Benchmark for BaGe6 (Cmcm)

Volume
- calculated, r2SCAN: 23.09 Å³/atom
- calculated, HSE06: 23.96 Å³/atom
- calculated, PET-OMat-S (machine-learned potential): 25.12 Å³/atom
- calculated, HSEsol: 23.14 Å³/atom
- calculated, PBEsol: 23.35 Å³/atom
- calculated, PET-OMAD-S (machine-learned potential): 23.52 Å³/atom
- calculated, r2SCAN+rVV10: 22.72 Å³/atom
- experiment: 22.73 Å³/atom (293 K, diffraction)